Computed values

PBEsol run on TiHf2VSi4 [Pmmm] finished: volume = 15.2 Å³ per atom
PBEsol run on Ta2O5 [#65], (001)-plane biaxial strain: -0.5% (remark: without LO-TO splitting) finished: highest zone-center phonon frequency = 878 cm⁻¹
PBEsol run on MoS2, 2D sheet, in-plane strain: +2.4%, biaxial finished: ionization potential = 5.87 eV
GW (G0W0@PBEsol) run on AlGaO3 [#146] finished: computed smallest direct gap = 6.362 eV [expt.: AlGaO3 (alloy, R-3c): band gap 6.45 eV (film, XPS energy-loss onset)]
PBEsol run on AgMg6Sb [#38] finished: computed band gap = 0.00 eV
r2SCAN run on B2 AlNi, under 10 GPa pressure finished: volume = 11.1 Å³ per atom [expt.: AlNi (Pm-3m) at ambient pressure: volume 11.96 Å³/atom (diffraction)]
PET-OMAD-S (machine-learned potential) run on Sc3GaSeTe5, 2D sheet finished: formation energy = -0.91 eV per atom
PBE run on 2H-GaAs, (0001) plane strained biaxially by +3%, remaining dimensions unchanged finished: energy relative to the unstrained cell = 18.30 meV/atom, mean in-plane stress, positive in tension = 3.976 GPa
PBE run on GeHf5N8 [#82] finished: mean electron effective mass = 0.68 electron masses
PBE run on ordered Mg0.75Zn0.25O [#65], +1.5% [100] uniaxial strain, lateral dimensions fixed finished: mean distance to the nearest neighbour = 2.126 Å, shortest distance from Zn to its first shell of neighbours = 2.157 Å, longest distance from Zn to its first shell of neighbours = 2.181 Å
MACE-MPA-0 (machine-learned potential) run on YScLa2O6 [#123] finished: formation energy = -3.29 eV per atom
r2SCAN run on TiWS4 [#74] finished: volume = 18.7 Å³ per atom